[DFT-PBEsol] tetragonal Mn₃Co₃Pt₂ (space group P4mm), +1% biaxial strain in the (001) plane (remark: not the ground state): density of electronic states g(E) within roughly 0.2 eV on either side of the Fermi level = 0.986 states/eV per atom, electron spin polarization in an energy window around E_F = -35.46 %, largest atomic spin magnetic moment = 3.470 μ_B
[WC] L10 NiFe: density of electronic states g(E) within roughly 0.2 eV on either side of the Fermi level = 0.653 states/eV per atom, mean carrier speed at the Fermi energy = 4.551 10⁵ m/s, electron spin polarization in an energy window around E_F = -40.25 %, largest atomic spin magnetic moment = 2.608 μ_B; vs lab value: NiFe (alloy, Fm-3m): ordered moment 2.6 μB (for Fe, neutron diffuse scattering)
[DFT-PBEsol] cubic NaSrNbBiO₆ (space group F-43m): density of electronic states g(E) within roughly 0.2 eV on either side of the Fermi level = 0.175 states/eV per atom
[DFT-PBEsol] Li2AgIn (space group F-43m): density of electronic states g(E) within roughly 0.2 eV on either side of the Fermi level = 0.318 states/eV per atom, mean carrier speed at the Fermi energy = 10.42 10⁵ m/s, direction-averaged Drude plasma frequency = 7.441 eV, direction-averaged ρλ = 9.595 10⁻¹⁶ Ω m²
[DFT (LDA)] rhombohedral Zr₃Nb₃SnSb (space group R3), +3.38% shear strain between [1-100] and [0001]: density of electronic states g(E) within roughly 0.2 eV on either side of the Fermi level = 1.329 states/eV per atom
[DFT-PBE] Cu3Au-type PtCu₃: density of electronic states g(E) within roughly 0.2 eV on either side of the Fermi level = 0.436 states/eV per atom, mean carrier speed at the Fermi energy = 5.978 10⁵ m/s, shear modulus (VRH average) = 55.24 GPa, Young's modulus E in the Hill approximation = 149.4 GPa, elastic stiffness constant C11 = 208.9 GPa, elastic stiffness constant C12 = 148.0 GPa
[AM05] orthorhombic WMoN₂ (space group Imm2), +0.8% biaxial strain in the (010) plane: density of electronic states g(E) within roughly 0.2 eV on either side of the Fermi level = 0.432 states/eV per atom
[revPBE] ZrTi3Si2Ge2 (space group Pm): density of electronic states g(E) within roughly 0.2 eV on either side of the Fermi level = 0.418 states/eV per atom
[DFT-r2SCAN] tetragonal Sr₂HfNbO₆ (space group P4/mmm): density of electronic states g(E) within roughly 0.2 eV on either side of the Fermi level = 0.230 states/eV per atom
[DFT-r2SCAN] tetragonal SrLaFe₂O₆ (space group P4/mmm), spins ferromagnetic: density of electronic states g(E) within roughly 0.2 eV on either side of the Fermi level = 0.186 states/eV per atom, electron spin polarization in an energy window around E_F = 1.85 %, largest atomic spin magnetic moment = 3.522 μ_B
[DFT-PBEsol] MnFePd3Ni3 (space group P-4m2), -1% biaxial strain in the (001) plane: density of electronic states g(E) within roughly 0.2 eV on either side of the Fermi level = 0.684 states/eV per atom, electron spin polarization in an energy window around E_F = -39.09 %, largest atomic spin magnetic moment = 3.647 μ_B, strain energy per atom = 2.096 meV/atom, direction-averaged in-plane stress σ_ip (positive for tension) = -2.599 GPa
[DFT-PBE] monoclinic Fe₂CoPdNi₄ (space group C2/m), -1.5% uniaxial strain along [010]: density of electronic states g(E) within roughly 0.2 eV on either side of the Fermi level = 0.745 states/eV per atom, electron spin polarization in an energy window around E_F = -59.23 %, largest atomic spin magnetic moment = 2.906 μ_B, strain energy per atom = 1.199 meV/atom, uniaxial tensile stress (negative in compression) = -2.112 GPa